When In2Se4Si (I222) is calculated with r2SCAN+rVV10, the shear modulus μ is 14 GPa and the elastic modulus (E) is 34 GPa. We ran DFT (r2SCAN) on a (001) slab of Cr2La3O12Ru2Sr (P1) and found that its surface energy is 1.38 J m⁻². When Al32AsP31 (Pm) is calculated with DFT (r2SCAN), the theoretical VBM–CBM gap is 1.47 eV. We ran r2SCAN+rVV10 on 3C-carborundum and found that its weighted surface energy of the Wulff shape is 3.50 J m⁻², its degree of flatness of the equilibrium particle shape is 1, its elongation ratio of the Wulff shape is 1, its sphericity (Wulff construction) is 0.94 and its formation energy ΔE_f for a 5 nm crystallite is -0.035 eV per atom. Measurements on SiC (phase not stated) find a mean surface energy of 2.8 J/m² (ceramic). When AsCd3Cl3 (Pnma) is calculated with r2SCAN+rVV10, the D_calc is 4.60 g/cc, the decomposition energy (negative if stable) is 11 meV/atom and the cohesive energy is 2.53 eV per atom. When a (111) slab of Al2Pd (Fm-3m) is calculated with DFT (r2SCAN), the workfunction is 4.14 eV. We ran DFT (r2SCAN) on a (11-1) slab of O21SnTa3Y8 (C2) and found that its surface energy is 1.08 J m⁻². We ran hybrid DFT (HSE06) on AlGe2VO8 (Cmmm) and found that its theoretical direct gap E_g^dir is 2.41 eV and its theoretical band gap including spin-orbit coupling is 2.27 eV. We ran r2SCAN+U+rVV10 on ferripyrophyllite (FeHO6Si2) (P-1) and found that its exfoliation energy per unit area is 15.5 meV Å⁻². We ran DFT (PBEsol) on a (103) slab of Hf2LiMg2N6Ta (Fddd) and found that its surface energy is 1.25 J m⁻². We ran DFT (r2SCAN) on Ce4O13Sr4 (Pm) and found that its D_calc is 5.66 g/cc, its decomposition energy (negative if stable) is 43 meV/atom and its cohesive energy is 6.11 eV per atom. We ran DFT (r2SCAN) on TlCuF3 (I4/mcm) and found that its shear modulus μ is 23 GPa and its elastic modulus (E) is 60 GPa. We ran G0W0@r2SCAN on AgMg3Te4 (P-43m) (start: r²SCAN) and found that its G_0W_0(r²SCAN) QP spectral weight Z at the Fermi energy is 0.58, its G0W0/r2SCAN relative band narrowing at E_F is -5 % and its occupied band width W_occ (G0W0 starting from r²SCAN) is 3.83 eV. When Al10Ca4IrLa6Pd39 (Pmmm) is calculated with DFT (r2SCAN) (remark: the magnetic order is undecided), the largest atomic magnetic moment is 0.29 μ_B, the saturation magnetization is 0.01 T, the absolute spin polarisation at the Fermi level is 12 % and the lowest energy among non-FM spin configurations, referenced to FM is -1 meV per magnetic atom. When rhombohedral samarium monoaluminate is calculated with DFT (r2SCAN), the V/N is 10.4 Å3/atom. In experiments on SmAlO3 (Pnma), the volume is 10.46 Å³/atom (diffraction). We ran DFT (r2SCAN) on Ba5Hf3C2O10 (Pmma) and found that its shear modulus μ is 46 GPa and its elastic modulus (E) is 119 GPa. When BaHfN6Sr4Zn2 (P4/nmm) is calculated with DFT (PBEsol), the shear modulus μ is 33 GPa and the elastic modulus (E) is 88 GPa. We ran hybrid DFT (HSE06) on H2O8SrTe2 (P2_1/c) and found that its theoretical direct gap E_g^dir is 4.27 eV. When Ba2F5LaS (P4/nmm) is calculated with DFT (r2SCAN), the ΔH_f is -3.92 eV per atom. We ran DFT (r2SCAN) on Zr3Ti6SbO20 (P1) and found that its r2SCAN electronic dielectric constant is 5.97. When a (100) slab of GeSSe (P2_1/c) is calculated with r2SCAN+rVV10, the valence band maximum below the vacuum level is 6.37 eV. When γ-Fe2SiO4 (Fd-3m) is calculated with hybrid DFT (HSE06), the net spin moment is 0.00 μB per atom. When CaO2Sr (I-42d) is calculated with a hybrid's calculation of manganese's light (HSE06 ΔSCF on r2SCAN+U's structure, scaled to measurement), the luminescence energy of divalent manganese is 2.31 eV. When Cu3O4 (P2_1/c) is calculated with r2SCAN+U+rVV10, the D_calc is 6.12 g/cc and the decomposition energy (negative if stable) is 99 meV/atom.